Task: estimate the PBEsol result for In4YB3N8 (No. 156) (remark: doubtful: the gap is so narrow that the bands may be crossed or inverted).
Answer: calculated band gap 0.07 eV

Q: What does revPBE give for the cobalt platinum silicide Co3PtSi8 (No. 47)?
A: The calculated band gap is 0.00 eV.

Q: What does PBE give for the indium niobium sulfide InNbS4 (No. 65) (at 2 GPa)?
A: The lattice constant a is 8.366 Å, the lattice constant b is 8.819 Å, the lattice constant c is 3.626 Å, the density is 4.170 g/cm³, the mean distance to the nearest neighbour is 2.456 Å and the shortest distance from In to its first shell of neighbours is 2.515 Å.

Q: What does PBEsol give for alpha-cristobalite-like CO2 (No. 92)?
A: The lowest optical phonon at the zone centre (negative if imaginary) is 157.9 cm⁻¹.

Task: estimate the PET-OMat-S (machine-learned potential) result for intermetallic KNaPb7 (No. 156).
Answer: formation energy -0.08 eV per atom

Task: estimate the r2SCAN result for SnHgSeTe (No. 160).
Answer: density of states within about 0.2 eV of the Fermi level 0.412 states/eV per atom and mean Fermi velocity 6.743 10⁵ m/s

Q: What does SevenNet-l3i5 (machine-learned potential) give for AgLiTaNbO6 (No. 146)?
A: The elastic constant C44 is 24.06 GPa, the Poisson's ratio (Hill average) is 0.342, the longitudinal speed of sound in a polycrystal is 4.659 km/s, the transverse speed of sound in a polycrystal is 2.281 km/s and the elastic Debye temperature is 333.1 K.

Q: What does PBEsol give for β-NaFeO2-type MgSiN2?
A: The lowest optical phonon at the zone centre (negative if imaginary) is 212.1 cm⁻¹.

Task: estimate the PET-OMAD-S (machine-learned potential) result for the zirconium molybdenum nitride ZrMoN2 (No. 164) (-3% biaxial strain in the (0001) plane).
Answer: volume 10.4 Å³ per atom

When ZnS (sphalerite, F-43m) is measured, the band gap is 3.8 eV (p-type).
Task: estimate the GW (G₀W₀@PBE) result for cubic ZnS (+0.5% uniaxial strain along [110]).
Answer: calculated smallest direct gap 3.104 eV

Task: estimate the r2SCAN result for the lithium barium arsenide LiBaAs (No. 187) (+2.4% biaxial strain in the (0001) plane, other dimensions held) (remark: doubtful).
Answer: lowest optical phonon at the zone centre (negative if imaginary) 75.67 cm⁻¹

Q: What does optB88-vdW give for GeSiO4 (Cmmm)?
A: The calculated smallest direct gap is 2.603 eV.

In the lab, unstrained PtSn (P63/mmc) shows a volume of 19.91 Å³/atom (diffraction).
Q: What does r2SCAN give for NiAs-type PtSn (P63/mmc) (-3% uniaxial strain along [11-20])?
A: The volume is 20.2 Å³ per atom.

Q: What does HSE03 give for the lithium bismuth titanium oxide LiBiTi2O6 (No. 25) (+2.4% uniaxial strain along [100])?
A: The calculated smallest direct gap is 4.377 eV.

Task: estimate the PET-OMat-S (machine-learned potential) result for the copper zinc sulfide CuZnS2 (No. 115).
Answer: elastic constant C44 29.80 GPa, Poisson's ratio (Hill average) 0.376, longitudinal speed of sound in a polycrystal 4.893 km/s, transverse speed of sound in a polycrystal 2.179 km/s and elastic Debye temperature 274.7 K

Q: What does PBE give for a free-standing 2D crystal of mercury iodide HgI2?
A: The ionization energy is 6.24 eV.